Computed values

* orthorhombic ordered Ga₀.₈Al₀.₂Sb(100) slab (space group Imm2, No. 44), 4.3 Å thick: hybrid DFT (HSE06) electron affinity 3.67 eV
* trigonal Ge₂SbAuTe₅(112̄0) slab (space group P3m1, No. 156), 8.5 Å thick: DFT-PBEsol average nearest-neighbor distance 2.746 Å, slab thickness d between the centres of the outermost atoms 6.562 Å, minimum interatomic distance 2.592 Å
* rhombohedral ordered InAs₀.₅Sb₀.₅(112̄0) slab (space group R3m, No. 160), 11.2 Å thick: PBE+D3(BJ) theoretical smallest direct gap 0.598 eV [lab value: InAs0.5Sb0.5 (alloy, zinc blende, F-43m): band gap 0.11 eV (film, 5 K, magneto-infrared transmission)]
* Sr2Ca4SnGeO2 (space group Cmmm): DFT-PBEsol E_f -1.60 eV/atom
* monoclinic ordered Ta₀.₅Nb₁.₅O₅ (space group Pm, No. 6): DFT-PBEsol (remark: doubtful) hole effective mass (harmonic mean over directions) 5.046 m_e
* orthorhombic gallium orthoniobate(010) slab (space group Cmmm, No. 65), 13.4 Å thick: DFT-PBE theoretical energy gap 1.88 eV
* monoclinic Ga₂AlInSc₄N₈ (space group P2/m, No. 10): PET-OMAD-S (machine-learned potential) atomic volume 10.7 Å³ per atom
* PbZnSSe (space group P63mc): DFT (r2SCAN) theoretical smallest direct gap 1.736 eV
* hexagonal lanthanum sesquioxide(0001) slab (space group P3̄m1, No. 164), 12.1 Å thick: DFT-PBEsol ionization potential (IP) 5.55 eV
* monoclinic ordered Sb₂Se₁.₅Te₁.₅(010) slab (space group C2/m, No. 12), 4.2 Å thick: revPBE electron affinity 3.48 eV
* MoNi4 (space group I4/m), (110) surface, 8.1 Å film: WC density of states within about 0.2 eV of the Fermi energy 1.295 states/eV per atom
* cubic sodium iodide (space group Fm3̄m, No. 225), neutral sodium-site vacancy, 32 atoms per supercell: DFT-PBEsol theoretical widest DOS gap near the Fermi level E_F 3.646 eV, theoretical occupied-unoccupied gap 0.000 eV [lab value: undoped NaI (Fm-3m): band gap 5.8 eV]
* monoclinic W₂MoSe₃Te₃ (space group Cm, No. 8): PET-OMat-S+D3(BJ) (machine-learned potential) arithmetic mean of the Voigt and Reuss shear moduli 36.14 GPa, polycrystalline Young's modulus (Hill) 89.26 GPa, highest zone-center phonon frequency of the computed cell 301.4 cm^-1, alloy formation enthalpy from the R3m parent compounds MoSeTe and WSeTe 0.295 meV atom⁻¹, ν_H 0.235
* rock-salt hafnium(IV) carbide (space group Fm3̄m, No. 225), neutral hafnium-site vacancy, 32-site supercell, μ_C at the C-rich limit: DFT-PBEsol E_f 7.46 eV
* tetragonal ordered Cs₀.₅Na₀.₅Au(110) slab (space group P4/mmm, No. 123), 8.3 Å thick: DFT-PBE surface energy 0.15 J m⁻²
* cubic zinc fluorozirconate, neutral interstitial fluorine, 32 atoms per supercell: DFT (r2SCAN) total spin moment per cell 1 μ_B, highest spin moment of any atom 0.513 μ_B